Computed values

DFT (r2SCAN) gives wurtz-stannite Li₂CdGeO₄ a volume of 12 Å³ per atom. Measurements on it find a volume of 11.65 Å³/atom (diffraction).
DFT (r2SCAN) predicts that Ag4GeTe4 [Cmcm] has a volume of 29 Å³ per atom.